{"compound": "gamma-Si3N4", "space_group": "Fd-3m", "system": "-1.5% biaxial strain in the (111) plane", "method": "hybrid DFT (HSE06)", "V/N [Å3/atom]": 8.0, "experiment": "unstrained Si3N4 (P63/m): volume = 10.40 Å³/atom (295 K, diffraction)"}
{"compound": "Sr₃MnN₃", "space_group": "P6₃/m, hexagonal", "method": "DFT (r2SCAN)", "V/N [Å3/atom]": 19.1}
{"compound": "Sc₃Cu₂Cd", "space_group": "P4/mmm, tetragonal", "method": "PET-OMAD-S (machine-learned potential)", "remark": "without LO-TO splitting", "top zone-centre optical mode [cm⁻¹]": 228}
{"compound": "Au2Al2C3", "space_group": "R3m", "method": "DFT (r2SCAN)", "V/N [Å3/atom]": 13.4}
{"compound": "KTlI₂", "space_group": "R3̄m, rhombohedral", "method": "N12", "theoretical smallest direct gap [eV]": 3.016}
{"compound": "ordered Sr₀.₈Ca₀.₂O", "space_group": "I4/m, tetragonal", "method": "DFT-PBEsol", "lowest optical-branch frequency at the BZ center (negative for an imaginary mode) [cm⁻¹]": 120.6}
{"compound": "ordered PtS₀.₅Se₁.₅", "system": "ultrathin sheet, constrained to the Ge₂SSe₃ lattice", "method": "HSE03", "theoretical bandgap [eV]": 1.71}
{"compound": "Hf5MoIr4", "space_group": "P4/mmm", "method": "DFT (r2SCAN)", "V/N [Å3/atom]": 17.5}
{"compound": "BeZn₄Se₃Te₂", "space_group": "Imm2, orthorhombic", "method": "DFT-PBEsol", "hole effective mass (harmonic mean over directions) [m_e]": 0.241}
{"compound": "HfTa₃Zn₈", "space_group": "P3m1, trigonal", "system": "constrained to the HfZr₃Zn₈ lattice", "method": "DFT-PBEsol", "mean density of states in a window of roughly ±0.4 eV centred on EF [states/eV per atom]": 0.786}
{"compound": "Sc3Te2S2", "space_group": "C2/m", "method": "MACE-MPA-0 (machine-learned potential)", "bulk modulus [GPa]": 40}
{"compound": "CBr₄", "space_group": "I4̄2m, tetragonal", "system": "pressurized to 1 GPa", "method": "DFT (LDA)", "V/N [Å3/atom]": 24.6, "experiment": "CBr4 (C2/c) at ambient pressure: volume = 31.88 Å³/atom (diffraction)"}